Computed values

Crystal  Symmetry  Theory  Volume [Å³ per atom]  measured
Cd2Zn2Se3Te  Cm  PET-OMAD-S (machine-learned potential)  26.5  -
HfGeSi2O8  I-4m2  MACE-MPA-0+D3(BJ) (machine-learned potential)  10.1  -
AuGaAl  F-43m  PBE  19.1  -
CoNiGeSi  P21  SevenNet-l3i5 (machine-learned potential)  11.9  -
bismuth selenochloride  Pnma  PBEsol  31.3  -
BaN2  C2/c  MACE-MPA-0 (machine-learned potential)  20.1  volume = 18.39 Å³/atom (295 K, diffraction)
gallium antimonide-I  -  PBE+D3(BJ)  28.8  -
zinc-blende CdTe  F-43m  PET-MAD-S 1.6 (machine-learned potential)  35.2  volume = 34.01 Å³/atom (diffraction)
PtPdNi2Si2Ge2  Pm  PBEsol  13.9  -
palladium diantimonide  C2/c  PBEsol  24.6  PdSb2 (Pa-3): volume = 22.51 Å³/atom (diffraction)
Ti2Mo2CN  Imm2  PET-OMat-S (machine-learned potential)  12.7  -
K5Ca2P3  I4/mmm  MACE-MPA-0+D3(BJ) (machine-learned potential)  29.1  -